Simulation summary

Crystal; Space group; Case; Theory; Remark; Result; experiment
Sc5SnS4; C2/m; -; r2SCAN meta-GGA; -; cell volume per atom 19.2 Å³ per atom; -
Cs2S2O6; P63mc; -; r2SCAN meta-GGA; -; "ρ_calc 3.48 g/cm³; formation energy ΔEcp relative to the most competing phases 17 meV/atom; cohesive energy 4.19 eV/atom"; Cs2S2O6 (hexagonal K1_2, P6322): density 3.49 g/cm³
BaSi6N8; #44; -; r2SCAN meta-GGA; -; formation energy per atom -1.32 eV/atom; -
inverse trirutile WV2O6; -; -; HSE06 hybrid DFT; -; "computed minimum direct band gap 2.26 eV; ρ_calc 6.66 g/cm³; formation energy ΔEcp relative to the most competing phases -22 meV/atom"; density 6.64 g/cm³ (trirutile, powder, X-ray density)
Ga2Mn2LuC; #123; -; r2SCAN meta-GGA; -; "ρ_calc 8.24 g/cm³; formation energy ΔEcp relative to the most competing phases 37 meV/atom; cohesive energy 4.37 eV/atom; total density of states (TDOS) at EF 0.33 per eV per atom"; -
AlMoGe; #153; -; r2SCAN meta-GGA; -; net spin moment 0.00 μB/atom; -
Zr3Te; I-4; -; DFT (PBEsol); -; "G-modulus 43 GPa; Young's modulus 114 GPa"; -
Th2C; #166; -; r2SCAN meta-GGA; -; "ρ_calc 10.57 g/cm³; cohesive energy 6.76 eV/atom"; -
InHf3N(023) surface; #63; -; DFT (PBEsol); -; surface energy per unit area 1.99 J m-2; -
TcBi7Sb24Se48; #1; -; r2SCAN+rVV10; -; B0 27 GPa; -
orthorhombic Nb2Ni4O9; #60; neutral oxygen vacancy (V(O)), O-rich; r2SCAN+rVV10; -; formation energy 4.71 eV; -
Ga5La3O12; #230; silver-on-lanthanum substitution (Ag(La)); the study of a defect (r2SCAN, against HSE06's band edges); -; "defect formation energy at mid-gap under the most favorable growth conditions 2.10 eV; ΔHf of the defect at EF = E_VBM + Eg/2 on its energetically preferred site, in its most favorable growth limit 2.10 eV"; -
CdCa2Sb2; #62; -; r2SCAN meta-GGA; -; "G-modulus 23 GPa; Young's modulus 55 GPa"; -
CdCu2O4(211) surface; #88; -; r2SCAN meta-GGA; may be polar; surface energy per unit area 1.36 J m-2; -
Mg15Al; P-6m2; -; r2SCAN meta-GGA; -; net spin moment 0.00 μB/atom; -
PtZn15O16; #8; -; r2SCAN meta-GGA; -; "maximum local moment m_max 0.95 μ_B; saturation magnetization 0.06 T"; -
Mo2BeB; Amm2; -; r2SCAN meta-GGA; -; formation energy per atom -0.44 eV/atom; -
NbNdCa2O6; #14; -; r2SCAN meta-GGA; 4f levels left out; computed VBM–CBM gap 3.75 eV; -
VTi2O4; #12; element: O; r2SCAN+U; -; E_f(V_O) at the surface 6.06 eV; -
Lu2Te5O13(001) surface; #2; -; r2SCAN+D4; -; E_vac − E_VBM 5.76 eV; -
Ga2SiTe; #122; -; the study of doping limits (r2SCAN, against HSE06's band edges); -; "n-type doping limit (E_CBM − EF) 0.49 eV; p-type doping limit relative to the valence band maximum 0.07 eV"; -
Ru2Y5(311) surface; #15; -; r2SCAN meta-GGA; -; electron work function 2.69 eV; -
Cu4Au3Al; Immm; (011) surface; r2SCAN meta-GGA; -; electron work function 4.64 eV; -
In2MgGeN4(010) surface; #7; -; r2SCAN meta-GGA; -; E_vac − E_VBM 4.92 eV; -
SnPt5Si(111) surface; #123; -; r2SCAN meta-GGA; -; surface energy per unit area 1.66 J m-2; -
InCdPSe; #160; -; r2SCAN meta-GGA; -; formation energy per atom -0.55 eV/atom; -
cuspidine-type Ga2Gd4O9; -; -; an estimate of Ce³⁺'s light (r2SCAN+U ΔSCF and a learned potential's force constants, scaled to measurement); -; predicted energy of the 5d–4f luminescence of Ce³⁺ 2.78 eV; -
La3AsN2(001) surface; #59; -; r2SCAN meta-GGA; -; surface energy per unit area 0.71 J m-2; -
tetragonal BaO2; #139; -; an estimate of Ce³⁺'s light (PBEsol ΔSCF and a learned potential's force constants, scaled to measurement); -; predicted energy of the 5d–4f luminescence of Ce³⁺ 2.73 eV; -
W8Al15PdO48; #5; -; HSE06 hybrid DFT; the magnetic order is undecided; net spin moment 0.01 μB/atom; -
PtSi64; R-3m; -; r2SCAN meta-GGA; -; B0 97 GPa; -
FeBi31O32Se16; #99; -; r2SCAN meta-GGA; -; formation energy per atom -1.04 eV/atom; -